{"compound": "AlPd₈", "space_group": "I4/mmm", "method": "PET-OMat-S (machine-learned potential)", "lowest optical phonon at the zone centre (negative if imaginary) [cm⁻¹]": 98.32}
{"compound": "In₂Cu₂Pd₃", "space_group": "R-3m", "method": "r2SCAN", "density of states within about 0.2 eV of the Fermi level [states/eV per atom]": 0.339}
{"compound": "C₁₈H₁₀Cl₂O₂S₂", "space_group": "P-1", "system": "[100] axis strained uniaxially by -1.2%", "method": "HISS", "remark": "doubtful", "hole mass (harmonic mean over directions) [m_e]": 7.580}
{"compound": "GaSc₅N₆", "space_group": "P4/mmm", "system": "at the lattice parameters of Sc₅InN₆", "method": "PBEsol0", "calculated band gap [eV]": 1.8}
{"compound": "Y₄GeBiSe₂", "space_group": "Imma", "system": "-3% equibiaxial strain in (001), other strain components zero", "method": "r2SCAN", "calculated band gap [eV]": 0.0}
{"compound": "HfRhIn5", "space_group": "P4/mmm", "method": "r2SCAN", "density of states within about 0.2 eV of the Fermi level [states/eV per atom]": 0.377}
{"compound": "CuK₄Br₅", "space_group": "R3m", "method": "LDA", "remark": "doubtful: it relaxed to a cell whose proportions differ from the given one's by over 8%", "mean electron effective mass [electron masses]": 0.41}
{"compound": "SnO₂", "space_group": "Fd-3m", "system": "[110] axis strained uniaxially by -2.4%", "method": "SevenNet-0 (machine-learned potential)", "volume [Å³ per atom]": 15, "experiment": "unstrained SnO2 (P42/mnm): volume = 11.91 Å³/atom (diffraction)"}